Simulation summary

V₃MoCu₄Al₄ [I4mm] by r2SCAN meta-GGA => V/N 13.5 Å^3/atom
Y2H2SeS3 [Pm], +1.5% uniaxial strain along [010], other dimensions held by PET-OMat-S+D3(BJ) (machine-learned potential) => frequency of the lowest Γ-point optical mode (negative values denote imaginary frequencies) 63.82 cm⁻¹
Ti₂Ag [I4/mmm] by PBEsol+DMFT => maximum long-time d-shell magnetic moment in the paramagnetic phase 0.101 μB, largest instantaneous d-shell moment m_inst 1.680 μB, ratio of the quasiparticle effective mass to the band mass 1.179
CdHgZn2S4 [Cm], at 4 GPa by DD-r2SCANH => calculated E_gap 2.54 eV
Y4Se3S3 [Pmc21] by PET-OMat-S (machine-learned potential) => bulk modulus B 64 GPa
half-Heusler MgAuSn [F4̄3m] by DFT (PBEsol) => V/N 22.1 Å^3/atom [experiment: volume 21.95 Å³/atom (diffraction)]
ZnSeF [C2], +2.4% biaxial strain in the (001) plane, other dimensions held by HSE06 hybrid DFT => mean NN distance 2.086 Å, minimum first-shell distance around F 1.930 Å, longest center-to-vertex distance in the F coordination polyhedron 1.947 Å
monoclinic H₂CdO₂, +3% biaxial strain parallel to (001) by SevenNet-l3i5 (machine-learned potential) => E(ε) − E(0) 3.555 meV/atom, direction-averaged in-plane stress σip (positive for tension) 1.709 GPa
stibnite Sb₂S₃ [Pnma], [001] axis strained uniaxially by +1% by TM => calculated Eg (direct) 1.448 eV [experiment: unstrained Sb2S3 (Pnma): smallest direct gap 1.72 eV (single crystal, optical absorption)]
SnGeSi4 [P3m1], at 2 GPa by r2SCAN+rVV10 => V/N 22.1 Å^3/atom
MoWIrNi [Fmmm] by DFT (PBEsol) => enthalpy of formation -0.14 eV per atom
Ti₄O [Pm3̄m], fixed Zr₄O cell by r2SCAN meta-GGA => mean NN distance 2.463 Å, average distance from the Ti site to the atoms in its nearest-neighbour shell 2.903 Å
Ta2TiMo3 [P4/mmm] by r2SCAN meta-GGA => density 11.81 g cm⁻³, mean NN distance 2.766 Å, a-axis lattice constant 3.201 Å, unit-cell parameter c 9.576 Å, mean distance between the titanium site and the 8 closest atoms 2.758 Å
Cd₂Cu [I4/mmm] by r2SCAN meta-GGA => N(E) within ~0.2 eV of EF 0.223 states/eV per atom, average electron speed at the Fermi level 14.43 10⁵ m/s, Drude ħω_p (rms average over x, y and z) 8.832 eV, basal-plane Drude plasma energy ħω_p 8.738 eV, unscreened plasma frequency along c 9.016 eV, product of resistivity and electron mean free path, averaged over directions 9.861 10⁻¹⁶ Ω m²
ordered Mg₀.₇₅Cd₀.₂₅O [Cmmm], at 15 gigapascals by DD-r2SCANH => calculated Eg (direct) 6.172 eV
LaOsSi₃ [I4mm], -2% biaxial strain parallel to (001) by SCAN => V/N 17.6 Å^3/atom
Ba₂SrSeO₆ [Fm3̄m], fixed Ba₂CaSeO₆ cell by evGW0@PBEsol => calculated Eg (direct) 5.769 eV
ordered AlP₀.₆₂₅Sb₀.₃₇₅ [Pm], +1.5% biaxial strain parallel to (010) by MACE-MPA-0+D3(BJ) (machine-learned potential) (remark: without LO-TO splitting) => ω_max(Γ) 414 cm⁻¹
Ca₂Rh₃Sb [R3̄m] by DFT (PBEsol) => bulk modulus B 122 GPa
Au₂Ge₂BiSb [Pm], under uniaxial strain of +1% in the [001] direction, other dimensions fixed by r2SCAN meta-GGA => mean NN distance 2.700 Å, minimum first-shell distance around Ge 2.612 Å, longest center-to-vertex distance in the Ge coordination polyhedron 2.662 Å
TaAg₂Cu₃ [P4mm] by MACE-MPA-0 (machine-learned potential) => enthalpy of formation 0.14 eV per atom
Sr₃STe₂ [P3̄m1] by r2SCAN meta-GGA => calculated E_gap 2.07 eV
SrTiPt₂Ga [I4̄m2] by vdW-DF3-opt1 => enthalpy of formation -0.84 eV per atom
BaZnCuSi [R3m] by WC => N(E) within ~0.2 eV of EF 0.596 states/eV per atom, average electron speed at the Fermi level 4.316 10⁵ m/s
BaSr₂GaO [P4/mmm] by HSE06 hybrid DFT => frequency of the lowest Γ-point optical mode (negative values denote imaginary frequencies) 60.20 cm⁻¹
LiYS₂ [I4₁/amd] by r2SCAN meta-GGA => V/N 20.6 Å^3/atom
CsNbOBrCl₃ [P1], fixed CsVOBrCl₃ cell by r2SCAN meta-GGA (remark: without LO-TO splitting) => ω_max(Γ) 964 cm⁻¹
Ti₃Sb [Pm3̄m] by DFT-LDA => V/N 16.9 Å^3/atom [experiment: Ti3Sb (Pm-3n): volume 17.76 Å³/atom (diffraction)]
TiAuZnGa [Pmmm] by r2SCAN+SOC => V/N 15.6 Å^3/atom
TiMoRu [P4/nmm] by HSE06 hybrid DFT => N(E) within ~0.2 eV of EF 0.493 states/eV per atom
SrCu5 [F-43m] by AM05 (remark: doubtful: it includes the strain energy of another functional's geometry) => enthalpy of formation 0.11 eV per atom
ordered MoSSe₀.₅Te₀.₅ [Cm], -2% biaxial strain parallel to (100) by rVV10 => E(ε) − E(0) 10.83 meV/atom, direction-averaged in-plane stress σip (positive for tension) -4.251 GPa